Simulation summary

Crystal & Symmetry & Case & Method & Remark & Result & measured \\
\hline
(123̄2)-oriented Mn₃NiZr₂ surface & R3̄m, #166 & - & r2SCAN meta-GGA & - & work function 3.75 eV & - \\
(0 1 0)-oriented Al₂₇As₁₇Cu₉SbSe₁₈ surface & Pmm2, #25 & - & r2SCAN meta-GGA & may be polar & surface energy 0.70 J/m² & - \\
(0 8 1)-oriented B₆Nb₅ surface & Cmmm, #65 & - & r2SCAN meta-GGA & - & surface energy 3.13 J/m² & - \\
CaGe2O5 & Pbam & - & HSE06 hybrid DFT & - & volume 10.9 Å³ per atom & CaGe2O5 (P1): volume = 11.28 Å³/atom (diffraction) \\
(1 1 0)-oriented Cd₈Cu₁₅LiS₈Se₂₄Si₈ surface & P1, #1 & - & r2SCAN meta-GGA & - & surface energy 0.48 J/m² & - \\
MnFe & Pmma & - & r2SCAN meta-GGA & - & magnetic moment 0.00 μB per atom & - \\
Ca₃Ga₄O₉ & Cmm2, #35 & - & derived from a search for surface states (r2SCAN) & may differ on a face or cut of like energy; a learned potential puts a cut that couldn't be used 0.14 J/m² lower & share of the crystal's semilocal gap that the face keeps 73 % & - \\
(1 1 2)-oriented Br₄₀Hg₇SrTl₂₄ surface & I4̄m2, #119 & - & r2SCAN meta-GGA & perhaps lowered by a distortion & surface energy 0.12 J/m² & - \\
BiNbO₆Ti & P1, #1 & - & HSE06 hybrid DFT & - & theoretical band gap 3.69 eV & - \\
GaGe₃Sr₃ & C2/m, #12 & - & r2SCAN meta-GGA & - & density 4.87 g/cm³; energy above competing phases 52 meV/atom; cohesive energy 3.47 eV/atom; states at Fermi level 0.23 per eV per atom & - \\
Ba₂LiNa₆ & P3̄m1, #164 & - & r2SCAN+rVV10 & - & volume 42.2 Å³ per atom & - \\
monoclinic germanium monoarsenide & - & - & HSE06 hybrid DFT & - & theoretical band gap 1.02 eV & band gap = 0.8 eV (monoclinic layered, single crystal, 77 K, scanning tunnelling spectroscopy) \\
P₆Pt₄Sr & C2/c, #15 & - & r2SCAN meta-GGA & - & formation energy -0.93 eV per atom & - \\
ClF₃RbSb & Pbca, #61 & - & r2SCAN meta-GGA & - & density 3.89 g/cm³; energy above competing phases -5 meV/atom; cohesive energy 3.65 eV/atom & - \\
N₄Ti₂Zr & Pnma, #62 & - & HSE06 hybrid DFT & - & theoretical least direct gap 0.62 eV; theoretical band gap with spin-orbit coupling 0.62 eV & - \\
double perovskite Ba₂MgMoO₆ & - & - & HSE06 hybrid DFT & - & theoretical band gap 3.45 eV & band gap = 2.7 eV (powder, diffuse reflectance) \\
(112̄0)-oriented Cd₄S₃Te surface & R3m, #160 & - & r2SCAN meta-GGA & - & surface energy 0.33 J/m² & - \\
Ba₁₅Cu₈O₂₄Sr & C2, #5 & - & r2SCAN+U & - & formation energy -2.25 eV per atom & - \\
Ca₃GaN₃ & P2₁/c, #14 & - & HSE06 hybrid DFT & - & theoretical band gap 3.36 eV & - \\
(1 3 0)-oriented SZr₃ surface & Cmcm, #63 & - & r2SCAN+rVV10 & - & surface energy 1.83 J/m² & - \\
CdCrO4 & I41/a & (110) surface, no spin & r2SCAN meta-GGA & - & surface energy 0.54 J/m² & - \\
NbPt₂Zn & P4/mmm, #123 & - & r2SCAN meta-GGA & - & formation energy -0.71 eV per atom & - \\
SrPt2O4 & I41/a & - & r2SCAN meta-GGA & - & volume 13.4 Å³ per atom & - \\
Cu₃LiO₆Ru₂ & C2/m, #12 & - & r2SCAN meta-GGA & - & bulk modulus 129 GPa & - \\